Benchmark for Cu5Zn8 (I-43m)

Bulk modulus. Measurements give 121 GPa (synchrotron powder XRD in a diamond anvil cell to 50 GPa). Calculations give 132 GPa with r2SCAN+rVV10, 126 GPa with r²SCAN and 128 GPa with GGA-PBEsol.